DFT results

Formula	Space group	System	lab value	Theory	Result
AlTlPAs	Pmm2	-	-	r2SCAN meta-GGA	mass per unit volume 5.596 g cm⁻³; mean nearest-neighbor separation 2.498 Å; unit-cell parameter a 4.116 Å; length of lattice vector b 4.135 Å; lattice parameter c 11.76 Å; average Tl-site bond length (4 nearest neighbors) 2.612 Å
Co7Ir2Ru3	P3m1	-	-	r2SCAN meta-GGA	mass per unit volume 12.34 g cm⁻³; mean nearest-neighbor separation 2.524 Å; unit-cell parameter a 2.633 Å; lattice parameter c 24.66 Å; average Ir-site bond length (12 nearest neighbors) 2.620 Å
Bi2Ag2CuFr3	C2/m	C2/m order with 33% unlike pairs	-	GGA-PBEsol	mass per unit volume 7.566 g cm⁻³; mean nearest-neighbor separation 3.144 Å; unit-cell parameter a 11.54 Å; length of lattice vector b 6.744 Å; lattice parameter c 15.98 Å; angle between the a and c axes of the conventional cell 105.3 degrees
SnTi2O	P63/mmc	-	-	r2SCAN meta-GGA	mass per unit volume 6.512 g cm⁻³; mean nearest-neighbor separation 2.317 Å; unit-cell parameter a 3.244 Å; lattice parameter c 12.90 Å; average O-site bond length (6 nearest neighbors) 2.118 Å
Al5RhNb	P4/mmm	-	-	r2SCAN meta-GGA	mass per unit volume 4.889 g cm⁻³; mean nearest-neighbor separation 2.577 Å; unit-cell parameter a 4.130 Å; lattice parameter c 6.585 Å; average Nb-site bond length (12 nearest neighbors) 2.852 Å
CrMo6Nb	Cmmm	-	-	r2SCAN meta-GGA	mass per unit volume 9.697 g cm⁻³; mean nearest-neighbor separation 2.695 Å; unit-cell parameter a 6.276 Å; length of lattice vector b 8.866 Å; lattice parameter c 4.435 Å; average Nb-site bond length (8 nearest neighbors) 2.727 Å
Hf4SiC3	P63/mmc	-	-	r2SCAN meta-GGA	mass per unit volume 11.57 g cm⁻³; mean nearest-neighbor separation 2.332 Å; unit-cell parameter a 3.293 Å; lattice parameter c 23.79 Å; average Si-site bond length (12 nearest neighbors) 3.045 Å
Zn10NiMg	Imm2	-	-	r2SCAN meta-GGA	mass per unit volume 7.303 g cm⁻³; mean nearest-neighbor separation 2.577 Å; unit-cell parameter a 8.239 Å; length of lattice vector b 8.543 Å; lattice parameter c 4.760 Å; average Mg-site bond length (12 nearest neighbors) 2.763 Å
Ti3Ni3Ge2Si	Imm2	-	-	r2SCAN meta-GGA	mass per unit volume 6.235 g cm⁻³; mean nearest-neighbor separation 2.398 Å; unit-cell parameter a 3.955 Å; length of lattice vector b 11.87 Å; lattice parameter c 5.595 Å; average Ni-site bond length (8 nearest neighbors) 2.423 Å
OsSbP	Pmn21	-	-	r2SCAN meta-GGA	mass per unit volume 10.50 g cm⁻³; mean nearest-neighbor separation 2.439 Å; unit-cell parameter a 3.095 Å; length of lattice vector b 5.554 Å; lattice parameter c 6.311 Å; average Os-site bond length (6 nearest neighbors) 2.525 Å
PbTiScN	P-3m1	-	-	r2SCAN meta-GGA	mass per unit volume 7.997 g cm⁻³; mean nearest-neighbor separation 2.393 Å; unit-cell parameter a 3.269 Å; lattice parameter c 14.09 Å; average Pb-site bond length (12 nearest neighbors) 3.179 Å
ThCr2Si2-type Ru2BaAs2	I4/mmm	-	a = 4.152, c = 12.25 Å (ThCr2Si2-type tetragonal, 300 K, powder XRD)	GGA-PBEsol	mass per unit volume 7.845 g cm⁻³; mean nearest-neighbor separation 2.615 Å; unit-cell parameter a 4.146 Å; lattice parameter c 12.05 Å; average Ru-site bond length (4 nearest neighbors) 2.411 Å